Computed values

K2NiF4-type barium orthoplumbate by r2SCAN+rVV10 → volume per atom 17.5 Å³/atom; vs measured: volume = 17.53 Å³/atom (diffraction)
AuAlO₂ (I-4m2) by hybrid DFT (HSE06) → net magnetic moment μ 0.00 μ_B/atom
Ca₂VO₄ (Cmce) by DFT (r2SCAN) → crystal density 3.92 g/cm³, ΔE vs. competing phases 10 meV/atom, E_coh 5.96 eV atom⁻¹, density of states at the Fermi energy 0.25 per eV per atom
Sc₅Ir₁₃Pt₂ (P4/mmm) by DFT (r2SCAN) → shear modulus 126 GPa, elastic modulus 324 GPa
rutile manganese(IV) oxide by r2SCAN+rVV10 → B0 260 GPa; vs measured: bulk modulus = 260 GPa (pyrolusite, isothermal)
CuVCl₄ (I-4) by DFT (PBE) → formation enthalpy -0.97 eV atom⁻¹
Li4RhOsO6 (C2) by DFT (r2SCAN) → net magnetic moment μ 0.00 μ_B/atom
Hf₃Pt₃Sb₄ (I-43d) by DFT (r2SCAN) → crystal density 12.85 g/cm³, E_coh 5.42 eV atom⁻¹
Ti₂Be₃Si (P6₃/mmc) by DFT (r2SCAN) → largest site-resolved magnetic moment 0.67 μB, net magnetization 0.30 T, magnitude of the spin polarization at the Fermi level 41 %, min(E_non-FM) − EFM 11 meV per magnetic atom
Sr₂NbMoO₆ (I4/m) by hybrid DFT (HSE06) → computed VBM–CBM gap 1.16 eV
CdMn₃S₄ (I-42m) by DFT (r2SCAN) → crystal density 3.77 g/cm³, ΔE vs. competing phases 10 meV/atom, E_coh 3.85 eV atom⁻¹
Co₂NiSi (F-43m) by DFT (r2SCAN) → largest site-resolved magnetic moment 1.66 μB, net magnetization 0.96 T, magnitude of the spin polarization at the Fermi level 25 %, min(E_non-FM) − EFM 41 meV per magnetic atom
WZ aluminium arsenide by DFT (r2SCAN) → computed lowest direct bandgap 2.29 eV; vs measured: AlAs (F-43m): smallest direct gap = 3.02 eV (298 K, at zone centre)
TlBaBrO₂ (Cmcm) by a learned potential, which relaxed it where DFT didn't → volume of the structure optimised with an ML potential alone 20.59 Å³/atom, MLFF formation energy at the MLFF-optimized geometry -1.798 eV atom⁻¹, distance to the convex hull for the structure optimised solely with a machine-learnt potential 39 meV/atom
TbDy₂O₃Cl₃ (Cmme) by DFT (PBE) → formation enthalpy -3.09 eV atom⁻¹
sodium sulfhydrate (Ama2) by hybrid DFT (HSE06) → computed lowest direct bandgap 4.37 eV